CuBa4O5 [I4/m] was studied in BEEF-vdW, where its maximum spin magnetic moment on a single atom equals 0.507 μB. AgAl3In2Se8 [P-4] was studied in vdW-DF-cx, where its hole conductivity effective mass (directional harmonic mean) equals 0.983 m_e. TaIrNi2 [P4/mmm] was studied in PBEsol, where its formation enthalpy equals -0.47 eV atom⁻¹. WFeO4 [P-1] was studied in optPBE-vdW, where its mean density of states in a window of roughly ±0.4 eV centred on EF equals 0.474 states/eV per atom, its degree of spin polarisation around EF equals -99.79 % and its maximum spin magnetic moment on a single atom equals 3.545 μB. Experiment gives WFeO4 (P2/c) an ordered moment of 4.75 μB (for Fe, at 30 K, by neutron diffraction, on a powder).